With DFT (PBE), we obtain for Zn substituting for Ga in 2H-CuGaO2 in P63/mmc (25% Zn) a lattice constant a of 3.036 Å, a lattice constant c of 11.56 Å, a mean distance from the doped site to its 6 nearest neighbours of 2.068 Å and a change in volume per atom of 0.913 %.
In experiments on GeLiPd2 (Fm-3m), a = 6.008 Å (Heusler L21, 300 K, powder XRD). With r2SCAN meta-GGA, we obtain for full-Heusler GeLiPd2 a lattice constant a of 6.026 Å.
In the lab, S2Sn (P-3m1) shows an ionisation energy of 6.44 eV (single crystal, 300 K, slight surface contamination, possible band bending, XPS). Calculations on a sheet of 4H-S2Sn (4 layers) with SCAN yield an ionization potential of 6.92 eV.
With vdW-DF-C09, we obtain for the (010) surface of TaTiO4 in Cmmm (13.6 Å film) a net magnetic moment of 0.12 μB per atom.
Calculations on substitutional Bi on the Te site (site 1 of 4) in ordered Sb2Se0.5S0.5Te2 in P1 (1 in 12) with RPBE yield a theoretical widest gap near the Fermi level of 0.233 eV and a theoretical gap between filled and empty levels of 0.000 eV.
With DFT (PBEsol), we obtain for the (11-20) surface of CaMgGe2Si2 in R3m (7.7 Å film) an ionization potential of 3.99 eV.
With DFT (PBE), we obtain for FNbSb in R3m a theoretical band gap of 0.00 eV.
Measurements on SeZn (F-43m) find an ionisation energy of 6.82 eV (vacuum-cleaved surface). With DFT (PBEsol), we obtain for the wurtzite SeZn (10-10) surface (13.8 Å film) an ionization potential of 5.65 eV.
Calculations on substitutional Mo on the Ta site (site 2 of 2) in ordered Ta0.75Nb0.25C in Cmmm (1 in 12) with PET-OMAD-S (machine-learned potential) yield a substitution energy of 1.60 eV.
As measured, undoped GaP (zinc blende, F-43m) has a band gap of 2.34 eV (10 K). With HSE06 hybrid DFT, we obtain for Si substituting for P in GaP in P3m1 (1 in 18) a theoretical widest gap near the Fermi level of 1.566 eV, a theoretical gap between filled and empty levels of 0.000 eV and a largest spin moment on one atom of 0.075 μB.
Calculations on Cd2MgO3SZn in Pm with MACE-MPA-0 (machine-learned potential) yield a transverse speed of sound in a polycrystal of 1.917 km/s and an elastic Debye temperature of 248.7 K.
With PET-MAD-S 1.6 (machine-learned potential), we obtain for the (001) surface of Ta2VC3 in Immm (4.6 Å film) a surface energy of 3.96 J/m².
Calculations on Bi substituting for Mo (site 2 of 3) in WMo3Se8 in Pmm2 (1 in 6) with PBE+D3(BJ) yield a lattice constant a of 3.370 Å, a lattice constant b of 12.60 Å, a lattice constant c of 5.868 Å, a mean distance from the doped site to its 6 nearest neighbours of 2.763 Å and a change in volume per atom of 4.985 %.
With optB88-vdW, we obtain for TiSSe in P63mc a density of states within about 0.2 eV of the Fermi level of 0.192 states/eV per atom.
Calculations on Al3Cu2Ir in Cmmm with DFT (PBEsol) yield a lattice constant a of 4.205 Å, a lattice constant b of 12.55 Å, a lattice constant c of 2.971 Å, a density of 8.476 g/cm³, a mean distance to the nearest neighbour of 2.554 Å and a shortest distance between two atoms of 2.549 Å.
Calculations on the CoNi6 (100) surface in C2/m (14.9 Å film) with vdW-DF yield a net magnetic moment of 0.78 μB per atom.